DFT results

| compound | symmetry | case | method | computed direct band gap [eV] | measured |
|---|---|---|---|---|---|
| tantalum nitride (TaN) | I4_1md | - | rev-vdW-DF2 | 0.924 | - |
| K2S | Fm-3m | - | GW (G0W0 from PBE) | 4.152 | - |
| cinnabar-type mercury selenide | - | +2.25% equibiaxial strain in (0001) | GW (G0W0 from PBE) | 1.336 | unstrained HgSe (F-43m): band gap 0.0 eV (zero-gap material) |
| Ge4S5Se3 | - | two-dimensional crystal, in the unit cell of Sn4S5Se3 | MS2 | 0.698 | - |
| 3C-silicon carbide | F-43m | - | GW (G0W0 from PBEsol) | 5.585 | smallest direct gap 6.0 eV (3C, 298 K) |
| Mg3SeTe2 | I-4m2 | - | LDA | 2.229 | - |
| GePtZr | F-43m | at 2 gigapascals | GW (G0W0 from PBE) | 2.479 | - |
| Cs2IBr | Fm-3m | -0.8% biaxial strain in the (001) plane | PBEsol0 | 5.882 | - |
| alpha-quartz silica | P3_221 | (0001)-plane biaxial strain: +2%, cell clamped out of plane | GLLB-SC | 9.832 | unstrained SiO2 (P42/mnm): optical gap 8.75 eV (single crystal, 290 K, optical absorption threshold) |
| Sc2InAlN4 | I-4m2 | -0.8% biaxial strain in the (100) plane | GW (G0W0 from PBEsol) | 2.783 | - |
| AlInO3 | R3c | +1% equibiaxial strain in (11-20) | HSE06@PBE | 3.970 | - |
| AgF6InRb2 | Fm-3m | - | PBEsol | 1.527 | - |
| Al2NP | P3m1 | +1% equibiaxial strain in (0001) | HSE06 | 0.290 | - |
| tetragonal rutile tin dioxide | - | - | PBE | 1.056 | band gap 3.6 eV (tetragonal) |
| Li2NbPS6 | R3 | - | LDA | 0.878 | - |
| ferruccite (sodium fluoroborate) | Cmcm | - | HSE06 | 10.57 | - |